First-principles data

Within r2SCAN, Sc3Y2Al3N8 (space group Cm) (-0.8% biaxial strain in the (010) plane) is found to have an electron band mass of 0.46 m₀.
Within r2SCAN, rhombohedral Ti$_7$CN$_6$ (space group R$\bar{3}$m) (+2.4% uniaxial strain along [0001]) is found to have a V/N of 9.7 Å3/atom.
Within PBE, AlIn3Sb2Bi2 (space group Fmm2) (+1% uniaxial strain along [010]) is found to have a V/N of 29.7 Å3/atom.
Within PBEsol, hexagonal K$_5$AgSe$_3$ (space group P$\bar{6}$2m) (remark: without LO-TO splitting) is found to have a highest-frequency Γ mode without LO–TO splitting of 173 cm^-1.
Within PBEsol, Sc5GaN6 (space group P2/m) is found to have a formation energy per atom of -1.75 eV per atom.
rhombohedral SrHfO$_3$ (space group R3m) (at 20 GPa) was studied in PBEsol (remark: doubtful), where its min. optical phonon freq. at Γ (imag. as negative) equals -30.04 cm^-1.
Within PET-MAD-S 1.6 (machine-learned potential), NbW2Mo2 (space group Fmmm) (remark: without LO-TO splitting) is found to have a highest-frequency Γ mode without LO–TO splitting of 204 cm^-1.
Within PBEsol, monoclinic AlGaPSb (space group Pm) (remark: doubtful) is found to have an electron band mass of 0.15 m₀.
hexagonal B$_2$NP (space group P$\bar{6}$m2) (at 1 GPa) was studied in HSE06, where its theoretical minimum vertical band gap equals 0.754 eV.
Within PBE, Hf2Ti3N5 (space group C2/m) (+0.75% uniaxial strain along [001]) is found to have a V/N of 10.6 Å3/atom.
Within PBEsol, rhombohedral Hf$_2$Ti$_2$C$_3$N (space group R$\bar{3}$m) (+2% biaxial strain in the (0001) plane) is found to have a density of states within about 0.2 eV of the Fermi energy of 0.154 states/eV per atom, a strain energy E$_s$ of 15.17 meV atom⁻¹ and an average of the two in-plane principal stresses (tension taken as positive) of 10.93 GPa.
hexagonal Ti$_6$AlSiC$_4$ (space group P$\bar{6}$m2) (+2% uniaxial strain along [1-100]) was studied in LDA, where its theoretical bandgap energy equals 0.00 eV.
beta-Ga$_2$O$_3$ (space group C2/m) (+0.75% biaxial strain in the (010) plane) was studied in GFN1-xTB (tight binding), where its strain energy E$_s$ equals 0.953 meV atom⁻¹ and its average of the two in-plane principal stresses (tension taken as positive) equals 1.790 GPa.
orthorhombic TiSi (space group Cmmm) (-1% uniaxial strain along [001]) was studied in r2SCAN+rVV10, where its density of states within about 0.2 eV of the Fermi energy equals 0.511 states/eV per atom, its strain energy E$_s$ equals 0.992 meV atom⁻¹ and its σ (uniaxial, tension positive) equals -2.147 GPa.
Experimentally, unstrained GdAgS2 (P21) has a volume of 22.65 Å³/atom (diffraction). Within PBE, rhombohedral GdAgS$_2$ (space group R3m) (-2.4% biaxial strain in the (0001) plane) is found to have a V/N of 26.6 Å3/atom.
trigonal MgIn$_2$HfO$_6$ (space group P$\bar{3}$m1) (+2.25% uniaxial strain along [11-20]) was studied in r2SCAN+D3(BJ)-ATM (remark: doubtful), where its direction-averaged hole mass m$_h$ (harmonic mean) equals 1.958 m₀.